DFT results

At the r²SCAN level, Ni3Co3Fe (#146) shows a shear elastic modulus of 95 GPa and a tensile modulus of 248 GPa.
According to r2SCAN+rVV10, B1 terbium monotelluride has a formation energy of -1.56 eV/atom. Experiment gives it a formation enthalpy of -340 kJ/mol (powder, 298 K, EMF of concentration cells).
According to r2SCAN+U, scheelite strontium tungstate (#88) has a V/N of 14.7 A^3/atom.
At the r2SCAN+rVV10 level, BaGe7P12 (#148) shows a V/N of 21.5 A^3/atom.
At the r²SCAN level, Au3Pt (#166) shows a formation energy of 0.01 eV/atom.
According to r2SCAN+rVV10, ScLa3S6 (#148) has a V/N of 27.4 A^3/atom.
At the r2SCAN+rVV10 level, Y5As4Te (#71) shows a V/N of 25.3 A^3/atom.
According to r²SCAN, ScHfGe4 (Amm2) has a formation energy of -0.55 eV/atom.
At the r2SCAN with independent particles and HSE06's gap, at long wavelengths level, Ba3Ge6O9N4 (P3) (gap: HSE06, wavelength: 589, thickness: 500) shows a long-wavelength refractive index (IPA) of 1.83 and a static birefringence Δn (IPA) of 0.011.
According to r²SCAN, Al2Ag2TeS3 (#5) has a magnetic moment per atom of 0.00 μB/atom.
At the ensemble Monte Carlo (on r2SCAN's valleys corrected by HSE06) level, AgCd2AlTe4 (I-42m) shows a drop in electron drift velocity from its peak to its value at twice the peak field of 25 %, an electron vd,max of 1.44 10⁷ cm/s, a transient electron drift velocity averaged over the initial 50 nm at 100 kV/cm of 3.65 10⁷ cm/s and a drift velocity of electrons in an electric field of 100 kV/cm of 0.63 10⁷ cm/s.
According to r2SCAN+D4, a (001)-oriented surface of Sb3AsTe6 (#11) has a γ_surf of 0.19 J m⁻².
At the HSE level, CrHg3O6 (#2) shows a theoretical minimum direct band gap of 2.48 eV.
At the r²SCAN level, Ca5Si2Bi (I4/mcm) shows a shear elastic modulus of 33 GPa and a tensile modulus of 78 GPa.
At the r²SCAN level, Ba4KSb3O (#140) shows a V/N of 36.8 A^3/atom.
According to r2SCAN+rVV10, for the best-conducting or the mean polarisation, CoTe (cobalt(II) telluride) (#194) (remark: above a zero of ε1 at 0.25 eV that is too damped to count) has a lowest plasmon energy for the most conductive or the average polarisation of 19.50 eV.